Simulation summary

| Crystal | Symmetry | Case | Theory | Remark | Result | measured |
|---|---|---|---|---|---|---|
| monoclinic Cu2VO5 | P2_1/c | - | r2SCAN+U+rVV10 | - | compression modulus 62 GPa | - |
| orthorhombic CaTi2O4 | Cmcm | - | PBEsol | - | compression modulus 198 GPa | - |
| tetragonal NdPt2In7 | I4/mmm | - | r2SCAN+rVV10 | 4f moments left out | net magnetization 0.0 μB per atom | - |
| Ta3AlC2 | P63/mmc | - | PBEsol+DMFT at 600 K with a fixed double counting, paramagnetic | - | calculated paramagnetic-phase band gap from dynamical mean-field theory 0.0 eV; DMFT mass enhancement 1/Z 1.06; coefficient of the T-linear electronic heat capacity per formula unit in DMFT 1.1 mJ/(mol K²); maximum instantaneous local moment along a single axis (DMFT) 1.67 Bohr magnetons; largest screened local moment along one axis from paramagnetic DMFT 0.07 Bohr magnetons | - |
| triclinic copper(II) hexafluorotitanate (CuTiF6) | P-1 | - | r2SCAN+U+rVV10 | - | enthalpy of formation -3.0 eV/atom | - |
| trigonal Fe4CoAl(10-11) surface | P3m1 | - | r2SCAN | - | surface energy 2.5 J/m² | - |
| monoclinic Rb2Mg3H8(31-1) surface | C2/m | - | r2SCAN | - | VBM depth below vacuum 5.0 eV | - |
| LaCuNb2O7 | I-4m2 | - | r2SCAN | - | enthalpy of formation -2.8 eV/atom | - |
| LiLa(CN2)2 | P21/m | - | r2SCAN | - | theoretical density 3.67 g/cm3; energy above the convex hull of competing phases -4 meV per atom; cohesion energy 5.86 eV/atom | - |
| orthorhombic BaSi6N8 | Imm2 | - | r2SCAN | - | theoretical density 3.86 g/cm3; energy above the convex hull of competing phases -12 meV per atom; cohesion energy 5.88 eV/atom | - |
| monoclinic magnesium tetraphosphide (MgP4) | P2_1/c | - | r2SCAN | - | volume 20 Å^3/atom | volume = 19.46 Å³/atom (diffraction) |
| C15 LaOs2 | Fd-3m | (111) surface | r2SCAN | - | E_vac − E_F 2.4 eV | - |